Computed values

crystal & symmetry & case & method & remark & result & experiment \\
\hline
FePd2PtNi4 & Pmmm & - & r2SCAN+rVV10 & - & density of states within about 0.2 eV of the Fermi level 0.943 states/eV per atom; spin polarisation near the Fermi level -68.81 %; largest spin moment on one atom 3.316 μB & - \\
intermetallic TaW$_{6}$Ru & P4/mmm, tetragonal & - & PBEsol & - & bulk modulus 306 GPa & - \\
intermetallic MoCu$_{3}$ & Pmmm, orthorhombic & - & MACE-MPA-0 (machine-learned potential) & doubtful: it relaxed to a cell whose proportions differ from the given one's by over 8% & volume 12.9 Å³/atom & - \\
Ge$_{2}$MgSSe$_{2}$ & P$\bar{3}$m1, trigonal & - & PBEsol & - & bulk modulus 68 GPa & - \\
C8H6N2S6 & P21/c & at 0.5 GPa & HSE06+D3 & - & volume 13.5 Å³/atom & C8H6N2S6 (P21/c) at ambient pressure: volume = 13.60 Å³/atom (150 K, diffraction) \\
cesium thallium zinc phosphide CsTlZn$_{2}$P$_{2}$ & P$\bar{3}$m1, trigonal & - & LDA & without LO-TO splitting & highest zone-center phonon frequency 345 cm-1 & - \\
intermetallic WNi$_{2}$ & I4/mmm, tetragonal & cell parameters taken from NbNi$_{2}$ & HSE06 & - & bulk modulus 208 GPa & - \\
intermetallic Pd$_{3}$Pt$_{2}$Fe$_{3}$ & R$\bar{3}$m, rhombohedral & - & PBEsol & not the ground state & lowest optical phonon at the zone centre (negative if imaginary) 58.16 cm⁻¹ & - \\
La2CAt2 & P-3m1 & - & HSEsol & - & calculated smallest direct gap 0.910 eV & - \\
C$_{10}$H$_{6}$Ga$_{2}$F$_{4}$N$_{4}$ & C2/m, monoclinic & under uniaxial strain of +3% in the [001] direction & r2SCAN+D3(BJ) & doubtful & mean electron effective mass 3.66 m_e & - \\
γ''-NbNi$_{3}$ & I4/mmm, tetragonal & -0.75% isotropic strain within the (001) plane & r2SCAN & - & density of states within about 0.2 eV of the Fermi level 0.389 states/eV per atom; mean Fermi velocity 4.266 10⁵ m/s; energy relative to the unstrained cell 1.571 meV/atom; mean in-plane stress, positive in tension -2.584 GPa & - \\
intermetallic MgCu$_{2}$Zn$_{6}$ & C2/m, monoclinic & - & PBEsol & - & density of states within about 0.2 eV of the Fermi level 0.286 states/eV per atom & - \\